First-principles data

epsilon-FeSi, +1.6% biaxial strain in the (001) plane by r2SCAN (remark: without LO-TO splitting) -> highest-frequency Γ mode without LO–TO splitting 478 cm⁻¹; vs observed: unstrained FeSi (cubic, P213): highest zone-centre phonon 466 cm⁻¹ (single crystal, 20 K, infrared reflectivity with Kramers-Kronig analysis)
InBNAs (R3m), on the lattice of GaBNAs by LDA (remark: without LO-TO splitting) -> highest-frequency Γ mode without LO–TO splitting 1114 cm⁻¹
hexagonal diamond Si, +1.6% uniaxial strain along [0001] by r2SCAN (remark: without LO-TO splitting) -> highest-frequency Γ mode without LO–TO splitting 510 cm⁻¹; vs observed: unstrained Si (4-layer polytype, P63/mmc): highest zone-centre phonon 516 cm⁻¹ (powder, Raman at room temperature)
zinc-blende GaAs (F-43m) by r2SCAN (remark: without LO-TO splitting) -> highest-frequency Γ mode without LO–TO splitting 270 cm⁻¹; vs observed: highest zone-centre phonon 268.2 cm⁻¹ (far-infrared ellipsometry)
orthorhombic CdP2 by PET-OMat-S (machine-learned potential) (remark: without LO-TO splitting) -> highest-frequency Γ mode without LO–TO splitting 449 cm⁻¹; vs observed: CdP2 (P43212): highest zone-centre phonon 465.7 cm⁻¹ (single crystal, infrared reflectance)
ordered W0.5Mo0.5Te2 (P-6m2, no. 187) by LDA (remark: without LO-TO splitting) -> highest-frequency Γ mode without LO–TO splitting 295 cm⁻¹
AuAlSe2, ultrathin sheet, +0.75% biaxial strain in its plane by PBE (remark: without LO-TO splitting) -> highest-frequency Γ mode without LO–TO splitting 389 cm⁻¹
PbSnO2S (P4/mmm, no. 123) by PBEsol (remark: without LO-TO splitting) -> highest-frequency Γ mode without LO–TO splitting 609 cm⁻¹
ordered In0.75Ga0.25P (Cmmm, no. 65) by PBEsol (remark: without LO-TO splitting) -> highest-frequency Γ mode without LO–TO splitting 279 cm⁻¹
Sc2Ge2S5 (P-3m1) by LDA (remark: without LO-TO splitting) -> highest-frequency Γ mode without LO–TO splitting 363 cm⁻¹
NbSn2S6 (P-3m1, no. 164), at 2 GPa by rVV10 (remark: without LO-TO splitting) -> highest-frequency Γ mode without LO–TO splitting 358 cm⁻¹
Ruddlesden-Popper Sr2HfO4 (I4/mmm, no. 139) by r2SCAN (remark: without LO-TO splitting) -> highest-frequency Γ mode without LO–TO splitting 623 cm⁻¹
TaSbO5 (Pm, no. 6) by PET-MAD-S 1.6+D3(BJ) (machine-learned potential) (remark: without LO-TO splitting) -> highest-frequency Γ mode without LO–TO splitting 894 cm⁻¹
ordered LiInSe0.5S1.5 (C2, no. 5) by PBEsol (remark: without LO-TO splitting) -> highest-frequency Γ mode without LO–TO splitting 375 cm⁻¹
ordered Sc0.5Al0.5N (P3m1, no. 156), +3.6% uniaxial strain along [11-20] by PBE (remark: without LO-TO splitting) -> highest-frequency Γ mode without LO–TO splitting 643 cm⁻¹
rutile MgF2 (P42/mnm), +1% biaxial strain in the (001) plane by PBE (remark: without LO-TO splitting) -> highest-frequency Γ mode without LO–TO splitting 481 cm⁻¹; vs observed: unstrained MgF2 (rutile, P42/mnm): highest zone-centre phonon 511.2 cm⁻¹ (single crystal, 300 K, Raman spectroscopy)
In2Ga3P5 (R3m) by PBEsol (remark: without LO-TO splitting) -> highest-frequency Γ mode without LO–TO splitting 373 cm⁻¹
CdI2-type SnSe2, +4.5% shear strain between [1-100] and [11-20] by PBE+D3(BJ) (remark: without LO-TO splitting) -> highest-frequency Γ mode without LO–TO splitting 241 cm⁻¹
MgZnPI (P3m1, no. 156), at 2 GPa by PBEsol (remark: without LO-TO splitting) -> highest-frequency Γ mode without LO–TO splitting 417 cm⁻¹
LiYCu4 (F-43m, no. 216) by LDA (remark: without LO-TO splitting) -> highest-frequency Γ mode without LO–TO splitting 357 cm⁻¹
Co4HfTiGe4 (Cmmm) by MACE-MPA-0 (machine-learned potential) (remark: without LO-TO splitting) -> highest-frequency Γ mode without LO–TO splitting 341 cm⁻¹
NaSi2N3 (Cmc21, no. 36), -1.6% uniaxial strain along [010] by PBEsol (remark: without LO-TO splitting) -> highest-frequency Γ mode without LO–TO splitting 1100 cm⁻¹
TiBiFe2O6 (R3, no. 146) by CHGNet 0.3.0 (machine-learned potential) (remark: without LO-TO splitting) -> highest-frequency Γ mode without LO–TO splitting 587 cm⁻¹
LiPt2 (Fd-3m, no. 227) by CHGNet 0.3.0 (machine-learned potential) (remark: without LO-TO splitting) -> highest-frequency Γ mode without LO–TO splitting 231 cm⁻¹
zinc blende AlP (F-43m, no. 216), +2.25% biaxial strain in the (001) plane, other dimensions held by GFN1-xTB (tight binding) (remark: without LO-TO splitting) -> highest-frequency Γ mode without LO–TO splitting 341 cm⁻¹; vs observed: unstrained AlP (F-43m): zone-centre TO phonon 13.2 THz
ordered AlSe0.5S0.5 (P-6m2, no. 187), -0.75% biaxial strain in the (0001) plane by PET-OMAD-S+D3(BJ) (machine-learned potential) (remark: without LO-TO splitting) -> highest-frequency Γ mode without LO–TO splitting 477 cm⁻¹
KMgSb (P4/nmm, no. 129) by PBEsol (remark: without LO-TO splitting) -> highest-frequency Γ mode without LO–TO splitting 266 cm⁻¹
Li2PbNb2O7 (I4/mmm, no. 139) by MACE-MPA-0 (machine-learned potential) (remark: without LO-TO splitting) -> highest-frequency Γ mode without LO–TO splitting 762 cm⁻¹
ordered Ge0.25Si0.75 (Pmn21, no. 31), +1.5% biaxial strain in the (010) plane by SevenNet-l3i5 (machine-learned potential) (remark: without LO-TO splitting) -> highest-frequency Γ mode without LO–TO splitting 431 cm⁻¹; vs observed: Ge0.25Si0.75 (diamond-type random alloy, Fd-3m): highest zone-centre phonon 502 cm⁻¹ (film, 300 K, Raman scattering)
BiSbSeTe2 (R3m, no. 160), +3.6% biaxial strain in the (0001) plane, other dimensions held by PBE+D3(BJ) (remark: without LO-TO splitting) -> highest-frequency Γ mode without LO–TO splitting 157 cm⁻¹
Ni3Si (Pm-3m), +2% biaxial strain in the (001) plane by AM05 (remark: without LO-TO splitting) -> highest-frequency Γ mode without LO–TO splitting 322 cm⁻¹
MgSiO3 (C2/m, no. 12) by PBE (remark: without LO-TO splitting) -> highest-frequency Γ mode without LO–TO splitting 1006 cm⁻¹; vs observed: MgSiO3 (R-3): highest zone-centre phonon 802 cm⁻¹ (powder, 293 K, Raman spectroscopy)